orthorhombic SiC (No. 40)
functional: DFT-PBEsol
average volume per atom: 11 A^3/atom
observed: SiC (R3m): volume = 10.35 Å³/atom (diffraction)

orthorhombic PdSi, (001)-oriented surface, 12.2 Å film
functional: DFT-PBE
WF: 4.6 eV

tetragonal Zr₂AlN₃ (No. 139), (001)-oriented surface, 13.3 Å film
functional: revPBE
remark: doubtful: it includes the strain energy of another functional's geometry
γ_surf: 1.6 J/m²

orthorhombic ZrPtSi₂ (No. 31), (100)-oriented surface, 6.1 Å film
functional: PW91
average DOS within approximately ±0.2 eV of the Fermi level: 0.507 states/eV per atom

Pt2SSe3 (Pm), sheet, 1 layer
functional: r²SCAN+D3(BJ)
remark: doubtful
ionization potential (IP): 5.9 eV

orthorhombic PtPdSi₂ (No. 26), (010)-oriented surface, 18.3 Å film
functional: DFT-PBE
γ_surf: 1.9 J/m²

tetragonal NbN (No. 109), (110)-oriented surface, 7.1 Å film
functional: DFT-PBE
ionization potential (IP): 2.7 eV

CdZnGe2O6 (R3)
functional: DFT-PBEsol
remark: doubtful
hole eff. mass (directional harmonic avg.): 2.508 m_e

trigonal Mg₂Zn₃CdSSe₅ (No. 156)
functional: r²SCAN+rVV10
me*: 0.18 m_e

4H-ZnS (P63mc), (11-20) surface, 9.6 Å film
functional: RPBE
ionization potential (IP): 6.1 eV
observed: ZnS (phase not stated): ionisation energy = 7.5 eV (photothreshold)

trigonal SnO₂ (No. 152)
functional: DFT-PBE
Hill shear modulus: 6.74 GPa
VRH-averaged elastic modulus E: 17.68 GPa
elastic stiffness constant C11: 20.05 GPa
elastic stiffness constant C12: 11.39 GPa
elastic stiffness constant C13: 10.25 GPa
elastic stiffness constant C33: 43.03 GPa
observed: SnO2 (P42/mnm): shear modulus = 98 GPa (polycrystal, 293 K), Young's modulus = 263 GPa (298 K)

monoclinic Cs₂AgCuO₂ (No. 12), (010)-oriented surface, 5.9 Å film
functional: revPBE
calculated band gap: 1.4 eV

1T-TiSe₂, nanosheet, 3 layers
functional: DFT-PBEsol
WF: 5.4 eV

rhombohedral ZrTiN₂ (No. 166), niobium on the titanium site (Nb(Ti)), 1 in 7
functional: DFT-PBEsol
average DOS within approximately ±0.4 eV of the Fermi level: 0.395 states/eV per atom

triclinic Ti₂AlN₃ (No. 2)
functional: DFT (r2SCAN)
average DOS within approximately ±0.4 eV of the Fermi level: 0.251 states/eV per atom

monoclinic HfTiN₂ (No. 10), neutral hydrogen interstitial (Hᵢ), 24-atom cell, from the pure elements
functional: PET-OMat-S (machine-learned potential)
energy of formation: 1.8 eV

dhcp Co (No. 194), (0001)-oriented surface, 13.9 Å film
functional: DFT-PBEsol
γ_surf: 2.6 J/m²
observed: Co (Fm-3m): mean surface energy = 1.95 J/m² (solid at melting point)

half-Heusler MnPtSb, neutral manganese vacancy (V(Mn)), 24-atom cell, from the pure elements
functional: DFT-PBE
energy of formation: 0.8 eV

FeNiP (P-62m), neutral Ni-on-Fe antisite, 27-atom cell, from the pure elements
functional: DFT-PBEsol
energy of formation: -0.1 eV

beta-InSe (P63/mmc), sheet, 1 layer
functional: DFT (LDA)
me*: 0.17 m_e

orthorhombic TaNb (No. 65)
functional: AM05
remark: doubtful: it includes the strain energy of another functional's geometry
enthalpy of formation: 0.0 eV per atom

tetragonal ZrTiPd₂Sn₂ (No. 115)
functional: WC
calculated max. energy gap near EF: 0.470 eV
calculated HOMO-LUMO gap: 0.470 eV

Sn₄SeS₇, nanosheet
functional: DFT (LDA)
remark: doubtful: the cell and its end members may not have kept one structure
ΔE_mix vs. isostructural 2D SnS₂ and 2D SnSe₂: 2.421 meV/atom

monoclinic YScGa₄N₆ (No. 8), carbon on the nitrogen site (C(N)) (site 3 of 4), 8.33% C
functional: DFT-PBE
a-axis length: 5.879 Å
cell parameter along the b axis: 10.28 Å
lattice constant c: 5.257 Å
⟨d⟩ from the doped site to its 4 NNs: 2.199 Å
volumetric strain based on volume per atom: 0.936 %